trigonal Cd2HgMgS4 in #156
functional: DFT-PBEsol
softest optical mode frequency at q = 0 (negative if unstable): 27.70 cm^-1

rock-salt InN in Fm-3m
functional: r2SCAN+rVV10
volume per atom: 12.6 Å³ per atom
measured: InN (P63mc): volume = 15.39 Å³/atom (diffraction)

triclinic As3Hg4P5 in #1
functional: PET-OMat-S+D3(BJ) (machine-learned potential)
formation energy: 0.14 eV atom⁻¹

monoclinic S4SrY2 in #10
functional: DFT-HSE06
theoretical bandgap: 2.55 eV
measured: S4SrY2 (orthorhombic, Pnma): band gap = 3.1 eV

cubic Cu2GaMn in #225, starting from the Fm-3m structure
functional: DFT-PBEsol
softest optical mode frequency at q = 0 (negative if unstable): 157.9 cm^-1

tetragonal Ag3CuS2 in #88, (001) biaxial strain, ε = -1.6%
functional: DFT-r2SCAN
volume per atom: 18.9 Å³ per atom
measured: unstrained Ag3CuS2 (I41/amd): volume = 18.41 Å³/atom (diffraction)

monoclinic CoPdSi2Zr2 in #12
functional: DFT-PBEsol
electronic density of states near the Fermi level (within about 0.2 eV): 0.532 states/eV per atom
GH: 104.7 GPa
Hill Young's modulus EH: 263.5 GPa
polycrystalline Poisson's ratio ν (Hill average): 0.259
polycrystalline P-wave velocity: 6.627 km s⁻¹
transverse sound velocity vt of the polycrystalline aggregate: 3.782 km s⁻¹

orthorhombic Cd4SSeTe2 in #39
functional: DFT-PBEsol
GH: 15.15 GPa
Hill Young's modulus EH: 41.15 GPa
polycrystalline Poisson's ratio ν (Hill average): 0.358
polycrystalline P-wave velocity: 3.490 km s⁻¹
transverse sound velocity vt of the polycrystalline aggregate: 1.641 km s⁻¹

tetragonal PdPt2Ta3 in #123
functional: DFT-PBEsol
volume per atom: 15.8 Å³ per atom

orthorhombic GeSe2SiY4 in #65
functional: PET-OMat-S (machine-learned potential)
softest optical mode frequency at q = 0 (negative if unstable): 87.08 cm^-1

Y4Si3 in I-43d, at 1.5 GPa
functional: DFT-r2SCAN
unit cell dimension a: 8.737 Å
crystallographic density Dx: 4.381 g/cm3
nearest-neighbor distance averaged over all atoms: 2.870 Å
average distance from the Si site to its 4 nearest neighbors: 2.870 Å

V2Ta3Nb2C7 in R3m, +2.4% uniaxial strain along [0001], other dimensions held
functional: DFT-r2SCAN
electronic density of states near the Fermi level (within about 0.4 eV): 0.406 states/eV per atom
strain energy per atom: 10.29 meV/atom
tension-positive uniaxial stress: 12.80 GPa

tetragonal Na2PbSe4Si in #121
functional: DFT-r2SCAN
electron effective mass m*: 0.58 m0

tetragonal MgSn4Te5 in #87
functional: DFT-r2SCAN
GH: 27.07 GPa
Hill Young's modulus EH: 67.27 GPa
elastic modulus C11: 103.2 GPa
elastic modulus C12: 22.97 GPa
elastic modulus C13: 7.53 GPa

tetragonal FeIrNi6 in #123
functional: DFT-r2SCAN
remark: doubtful
bulk modulus: 224 GPa

tetragonal As3CoLa2Rh4 in #115
functional: MACE-MPA-0 (machine-learned potential)
bulk modulus: 135 GPa

In4NP2As in P3m1
functional: GFN1-xTB (tight binding)
remark: without LO-TO splitting
top zone-centre optical mode: 424 cm^-1

tetragonal CeIn5Re in #123
functional: DFT (LDA)
net magnetization: 0.03 μB per atom

triclinic HfO8Zr3 in #1
functional: DFT-r2SCAN
unit cell dimension a: 5.059 Å
cell parameter along the b axis: 5.084 Å
lattice parameter c: 5.271 Å
crystallographic density Dx: 7.107 g/cm3
nearest-neighbor distance averaged over all atoms: 2.066 Å

Mn4FePtCo4 in P4mm
functional: MACE-MPA-0 (machine-learned potential)
bulk modulus: 155 GPa

monoclinic BaGeNa2SSe3 in #8, (001) biaxial strain, ε = -1%
functional: DFT-PBEsol
electron effective mass m*: 0.45 m0

triclinic AtI3N4Zr4 in #2
functional: r2SCAN+D3(BJ)
electron effective mass m*: 0.44 m0

CF4 phase II, at 1 GPa
functional: PET-OMAD-S+D3(BJ) (machine-learned potential)
volume per atom: 12.2 Å³ per atom
measured: CF4 (C2/c) at ambient pressure: volume = 13.28 Å³/atom (diffraction)

tetragonal BiIn4S3 in #139, at 3 GPa
functional: DFT-HSE06
theoretical bandgap: 0.00 eV